First-principles data

r²SCAN predicts that rhombohedral La3AsS3 (R3c, #161) has a formation energy of -2.3 eV per atom. HSE06 predicts that a gate stack of 2 nm HfO2 on 1.3 nm SiO2 with isolated Zr dopants in the HfO2 has a binding energy of 0.000 eV. r²SCAN gives rhombohedral RaPd3 (R-3m, #166) a formation energy of -0.4 eV per atom. r²SCAN gives orthorhombic HoCoSn (Pnma, #62) a density of 9.20 g/cm³, an energy above competing phases of 39 meV/atom and a states at Fermi level of 0.52 per eV per atom. r2SCAN+rVV10 gives the (110) surface plane of orthorhombic BeUO4 (Cmcm, #63) a surface energy of 0.6 J/m². When Co2HfSn (Fm-3m) is measured, the saturation moment per atom is 0.3875 μB. r²SCAN predicts that L21 Co2HfSn has a largest atomic moment of 1.23 μB, a magnetisation of 0.39 T, a size of the spin polarisation at Fermi level of 100 % and a lead of parallel spins over the best other order of 126 meV per magnetic atom. r2SCAN+rVV10 predicts that ThAuGe (P63/mmc) has a formation energy of -0.8 eV per atom. r²SCAN gives orthorhombic LaYAl2O6 (Pmn21, #31) an electronic permittivity by r2SCAN of 4.11. r²SCAN predicts that the (100) surface plane of tetragonal BaNiSn3 (I4mm, #107) (non-spin-polarized) has a work function of 3.6 eV. r²SCAN gives monoclinic WOs2 (P21/m, #11) a calculated band gap of 0.0 eV. PET-MAD corrected by r2SCAN, by classical dynamics gives orthorhombic Pb2CdF6 (Immm, #71) (element: F, temperature: 800, vacancies: 0) a log10 of F's tracer diffusion coefficient (or its upper limit) at 800 K in the perfect crystal, in dynamics under a potential corrected by DFT of -4.89 cm²/s, a log ionic conductivity of F (or its upper limit) at 800 K in the perfect crystal of 0.36 log₁₀ of S/cm and an activation energy of F's diffusion in the perfect crystal, in dynamics under a potential corrected by DFT of 0.29 eV. r2SCAN+rVV10 gives orthorhombic RaSeS (Fmmm, #69) a volume of 31 Å³ per atom. r²SCAN gives YAgPb (P-62m) a density of 9.08 g/cm³, an energy above competing phases of 19 meV/atom, a cohesive energy of 3.77 eV/atom and a states at Fermi level of 0.13 per eV per atom. r2SCAN+rVV10 gives LaGeSbO6 (P312) a density of 6.02 g/cm³, an energy above competing phases of -31 meV/atom and a cohesive energy of 5.55 eV/atom. vdW-DF-cx gives tetragonal Zn2TeSe (P-4m2, #115) a volume of 25 Å³ per atom. r²SCAN predicts that rhombohedral Sr3Cu2As2F2 (R-3m, #166) has a mean surface energy of the equilibrium shape of 0.68 J/m², a share of the equilibrium shape on its main form of face of 33 %, a flatness of the equilibrium shape of 1.61, an elongation of the equilibrium shape of 1, a sphericity of the equilibrium shape of 0.90 and a formation energy of a 5 nm particle of -1.891 eV per atom. r²SCAN predicts that CuCoO2 delafossite has a density of 6.56 g/cm³, an energy above competing phases of -57 meV/atom and a cohesive energy of 4.69 eV/atom. HSE06 gives orthorhombic indium oxychloride (Pmmn, #59) a calculated least direct gap of 4.29 eV. RPBE predicts that the (11-21) surface of Pd6Si2P (P-6) has an adsorption energy of C by RPBE of 3.13 eV, an adsorption energy of CH3 by RPBE of 0.61 eV and an adsorption energy of C less that of CH3 by RPBE of 2.53 eV. PBEsol predicts that CoSi2 on Si, type B, 1/3 Al in plane 1, doped to 2.4 × 10²⁰ cm⁻³ has a work of separation of 3.10 J/m² and a Fermi level's depth in the slab's own bands of 0.00 eV. r2SCAN+rVV10 gives the (103) surface plane of tetragonal SrPd2Ge2 (I4/mmm, #139) a work function of 3.7 eV. VASP (PBEsol with hybrid band edges) gives GaAs doped to 10^17.2 cm⁻³ with zinc and grown at 900 °C with the anion chemical potential a fraction 0.3 of the way from the anion-poor to the anion-rich limit a log10 of the holes per cm³ of 17.17, a log10 of the solubility per cm³ of 19.82 and a supersaturation of -1.20 eV. PBE predicts that the (001) surface plane of tetragonal YTiSi (P4/nmm, #129) has a surface energy of 0.8 J/m². r²SCAN gives orthorhombic GaAlO3 (Pna21, #33) a volume of 10 Å³ per atom. r2SCAN+rVV10 predicts that cubic YPt3S4 (Pm-3n, #223) has a formation energy of -1.0 eV per atom. r²SCAN gives monoclinic Mn4Cu3As4 (Pm, #6) a calculated band gap of 0.0 eV. PBEsol interface lineup with HSE06 bulk band edges including spin-orbit coupling gives NiSi2 on Si, type A, Pt first, 1/3 Sb in plane 0, doped to 3 × 10²⁰ cm⁻³ an electron barrier of 0.500 eV. r²SCAN predicts that hexagonal Li3P3O3N4 (P-6, #174) has a volume of 10 Å³ per atom. HSE06 predicts that cubic perovskite cesium strontium fluoride has a calculated least direct gap of 8.39 eV. a learned potential (on structures that it relaxed and DFT didn't) gives LiMg2In (Fm-3m) (ion: H, by: interstitial, directions: 3) a migration barrier for interstitial H in all three directions, by a learned potential of 0.41 eV. r²SCAN predicts that rhombohedral Zr2InCBi (R3m, #160) has a formation energy of -0.6 eV per atom. r²SCAN gives the (110) surface plane of cubic Pt7Si3 (Im-3m, #229) a surface energy of 0.5 J/m².